- Zn3P2 (Pn-3m): PBEsol V/N 17.8 Å3/atom [experiment: Zn3P2 (P42/nmc): volume 18.59 Å³/atom (diffraction)]
- B4As3Sb (Cm): PBEsol calculated lowest direct bandgap 1.178 eV
- ZrSi2N4 (P2_1/m): PBEsol theoretical density 3.899 g/cc, ⟨d_NN⟩ 1.783 Å, unit cell dimension a 7.913 Å, unit-cell parameter b 3.052 Å, cell length c 7.929 Å, β (conventional cell) 115.2 °
- AuCuSn2 (P-3m1), -0.8% (0001) biaxial strain: PBE calculated band gap 0.00 eV
- ordered In0.5Ga0.5Se0.75Te0.25, two-dimensional crystal, in-plane ε_xx = ε_yy = +1.5%: PBEsol (remark: doubtful) ionization potential (IP) 5.42 eV
- Cs3Cl2Br (Immm): PBE Hill shear modulus 5.77 GPa, VRH-averaged elastic modulus E 14.86 GPa
- Na2InClBr2 (P3m1): PET-MAD-S 1.6 (machine-learned potential) lowest optical-branch frequency at the BZ center (negative for an imaginary mode) 37.19 cm^-1
- CuMg4As3 (P-6m2): PBEsol V/N 21.0 Å3/atom
- BeBrCl (Pbam), uniaxially strained by -3% along [001], zero transverse strain: GW (G0W0 from PBE) calculated lowest direct bandgap 8.364 eV
- wurtzite GaAs (P63mc): PET-MAD-S 1.6 (machine-learned potential) (remark: without LO-TO splitting) highest Γ-point phonon frequency 260 cm^-1 [experiment: GaAs (P63mc): highest zone-centre phonon 267 cm⁻¹ (nanostructure, Raman scattering at room temperature)]
- GeSi4C4Sn (P3m1), -1.6% biaxial strain in the (11-20) plane: SevenNet-0 (machine-learned potential) E(ε) − E(0) 5.859 meV per atom, direction-averaged in-plane stress σ_ip (positive for tension) -4.430 GPa
- 2H-tungsten disulphide: r2SCAN+rVV10 m_e* 0.54 mₑ